Computed values

CsCoI<sub>3</sub> (cesium cobalt iodide) [Pm-3m] | r2SCAN+U | E<sub>form</sub>: -0.84 eV/atom
Ba<sub>2</sub>Os<sub>3</sub>Ir<sub>9</sub>P<sub>4</sub> (barium osmium iridium phosphide) [I4mm] | DFT (r2SCAN) | ρ: 14.43 g/cm3 | cohesive energy (E<sub>coh</sub>): 6.40 eV/atom | DOS(E<sub>F</sub>): 0.58 per eV per atom
AgMnVO<sub>4</sub> (silver manganese vanadium oxide) [Pnma] | r2SCAN+U | ρ: 5.26 g/cm3 | energy relative to the most stable decomposition products: 11 meV per atom
Rb<sub>8</sub>Mn<sub>4</sub>F<sub>19</sub> (rubidium manganese fluoride) [Pm-3m] | r2SCAN+U | ρ: 3.64 g/cm3 | energy relative to the most stable decomposition products: 29 meV per atom
RbCu<sub>2</sub>I<sub>3</sub> (rubidium copper iodide) [Cmcm] | hybrid DFT (HSE06) | calculated band gap: 3.60 eV
Li2MgSnSe4 [P2/m] | hybrid DFT (HSE06) | calculated minimum direct band gap: 1.06 eV; vs experiment: Li2MgSnSe4 (orthorhombic diamond-like, Pmn21): band gap = 2.62 eV (powder, 300 K, UV-vis-NIR diffuse reflectance)
K<sub>2</sub>Sr<sub>3</sub>Si<sub>8</sub> (potassium strontium silicide) [R-3m] | hybrid DFT (HSE06) | calculated band gap: 1.66 eV
A15 Nb<sub>3</sub>Pt | DFT (PBE) | rigidity modulus: 82.1 GPa | Young's modulus: 217 GPa
GaAl2CrO6 [Cm] | r2SCAN+U | cell volume per atom: 10.0 A^3/atom
Ba<sub>2</sub>Cu<sub>4</sub>Zr<sub>3</sub>S<sub>10</sub> (barium copper zirconium sulfide) [C2/m] | r2SCAN+rVV10 | magnetic moment per atom: 0.00 μB per atom
(SO<sub>2</sub>)(Cl<sub>2</sub>) [P2/c] | rev-vdW-DF2 | ρ: 2.04 g/cm3 | energy relative to the most stable decomposition products: 94 meV per atom
La2ScO4 [Cmce] | DFT (PBE) | magnetic moment per atom: 0.06 μB per atom